Computed values

Formula & Space group & Method & K0 [GPa] & lab value \\
\hline
Ag-Cu-Sn compound AgCuSn & #139 & DFT (r2SCAN) & 77 & - \\
Ba1 In1 O6 Sr1 Ta1 & #139 & MACE-MPA-0 (machine-learned potential) & 142 & - \\
Li2BiSbO6 & R3 & SevenNet-l3i5 (machine-learned potential) & 68 & - \\
Sn2SiGeO8 & Immm & rigid-ion Morse (force field) & 253 & - \\
Cd3 Hg3 S3 Se1 Te2 & #157 & Stillinger-Weber (force field) & 54 & - \\
ScAl2BiO6 & R3 & MACE-MPA-0 (machine-learned potential) & 148 & - \\
indium gallium aluminum phosphide (InGa3Al3P7) & #8 & PET-MAD-S 1.6+D3(BJ) (machine-learned potential) & 80 & - \\
Fe-Co-Ni compound Fe2CoNi & #47 & MACE-MPA-0 (machine-learned potential) & 147 & - \\
cadmium zinc telluride (CdZnTe2) & #8 & Stillinger-Weber (force field) & 48 & - \\
SiSn & F-43m & DFT (LDA) & 64 & - \\
As3 Ga4 P1 & #215 & DFT-PBE & 65 & - \\
magnesium beryllium oxide (MgBe3O4) & #8 & MACE-MPA-0 (machine-learned potential) & 172 & - \\
Ge2 Mg1 N8 Si2 Zn3 & #1 & PET-OMat-S (machine-learned potential) & 171 & - \\
B2 RhAl & - & DFT (r2SCAN) & 215 & - \\
Ti3VO8 & Cm & PET-OMat-S+D3(BJ) (machine-learned potential) & 175 & - \\
In3P2As & Imm2 & PET-MAD-S 1.6+D3(BJ) (machine-learned potential) & 64 & - \\
Hg3 Mg3 S1 Se5 & #8 & PET-OMat-S (machine-learned potential) & 44 & - \\
Ga1 In3 P3 Sb1 & #160 & DFT-PBE & 54 & - \\
rhombohedral GeSe & R3m & PET-OMAD-S (machine-learned potential) & 40 & GeSe (Pnma): bulk modulus 37.9 GPa \\
Ag-Cu-Al compound AgCuAl3 & #156 & DFT-PBEsol & 101 & - \\
Ga5As4Sb & Cm & DFT-PBEsol & 65 & - \\
Ge1 Li4 Mg1 O8 Si1 Zn1 & #6 & DFT-PBEsol & 92 & - \\
sodium calcium lanthanum iodide (NaCaLaI6) & #149 & PET-OMat-S+D3(BJ) (machine-learned potential) & 20 & - \\
lithium gallium germanide (LiGaGe) & #216 & DFT-PBEsol & 54 & - \\
Cd2HgZn2S5 & R3m & MACE-MPA-0 (machine-learned potential) & 55 & - \\
Co-Pt-Cu compound Co3Pt2Cu3 & #115 & MACE-MPA-0 (machine-learned potential) & 173 & - \\
MgZnIn4S8 & F-43m & PBEsol+D3(BJ) & 77 & - \\
Ga4PAs2Sb & Cm & PET-OMat-S (machine-learned potential) & 57 & - \\
normal spinel MgIn2O4 & - & DFT-PBEsol & 142 & - \\
C1 N1 Zr2 & #123 & DFT-PBEsol & 254 & - \\
cesium aluminum sulfide (CsAlS2) & #227 & MACE-MPA-0 (machine-learned potential) & 38 & - \\
Rb-K-Sr compound RbKSr6 & #187 & PET-OMat-S (machine-learned potential) & 8 & - \\